{"compound": "NaAg4Br5", "space_group": "I4/mmm", "method": "DFT-r2SCAN", "formation enthalpy [eV/atom]": -0.8}
{"compound": "cassiterite (tin(IV) oxide)", "system": "(100) in-plane biaxial strain of +2%", "method": "rigid-ion Morse (force field)", "strain-induced change in total energy [meV per atom]": 9.352, "half-trace of the in-plane stress tensor (compression negative) [GPa]": 6.146}
{"compound": "Sc2Co3Ga", "space_group": "R-3m", "system": "external pressure of 5 GPa", "method": "DFT-PBEsol", "remark": "without LO-TO splitting", "ω_max(Γ) [cm⁻¹]": 373}
{"compound": "HfWTi2Si4", "space_group": "Pmm2", "method": "DFT-PBEsol", "volume [Å³/atom]": 15}
{"compound": "AgHfPd2", "space_group": "P4/mmm", "method": "DFT-PBEsol", "lowest zone-center optical phonon frequency (negative if imaginary) [cm⁻¹]": 101.3}
{"compound": "Sc6YInO12", "space_group": "R-3", "method": "LMBJ", "calculated bandgap energy [eV]": 5.4}
{"compound": "ordered PbHf0.5Zr0.5O3", "space_group": "Imm2", "method": "RS-DDH+SOC", "calculated lowest direct band-gap energy E_dir [eV]": 3.260}
{"compound": "Ca2Co3Au", "space_group": "R-3m", "method": "PBEsol+SOC", "magnetic moment per atom [μ_B/atom]": 0.6}
{"compound": "Cu3Ti-type Cu3Sn", "system": "(010) in-plane biaxial strain of -2.4%", "method": "PBEsol+D3(BJ)", "calculated bandgap energy [eV]": 0.0, "experiment": "unstrained Cu3Sn (Cmcm): band gap 0 eV (metallic, no gap)"}
{"compound": "L21 ZrPd2Al", "method": "WC", "mean density of states in a window of roughly ±0.2 eV centred on EF [states/eV per atom]": 0.688, "mean carrier speed at the Fermi energy [10⁵ m/s]": 3.938}
{"compound": "ordered AlAs0.25Sb0.75", "space_group": "P-4m2", "system": "+2% [100] uniaxial strain", "method": "WC", "calculated lowest direct band-gap energy E_dir [eV]": 0.711}
{"compound": "KAlSe2", "space_group": "R-3m", "method": "BEEF-vdW", "remark": "without LO-TO splitting", "ω_max(Γ) [cm⁻¹]": 348}
{"compound": "RbBeBr2Cl", "space_group": "Cmc21", "method": "AM05", "remark": "doubtful: it includes the strain energy of another functional's geometry", "excess enthalpy over a mechanical mixture of Cmc21 RbBeCl3 and Cmc21 RbBeBr3 [meV per atom]": -2.192}
{"compound": "Mg3Zn3S2Te4", "space_group": "Cm", "method": "PET-MAD-S 1.6 (machine-learned potential)", "volume [Å³/atom]": 27}
{"compound": "AlBN2", "space_group": "Pmn21", "system": "external pressure of 8 GPa", "method": "DD-RSH-CAM", "calculated bandgap energy [eV]": 6.5}
{"compound": "Nb2NiAl3", "space_group": "P63/mmc", "method": "r2SCAN+rVV10", "formation enthalpy [eV/atom]": -0.6}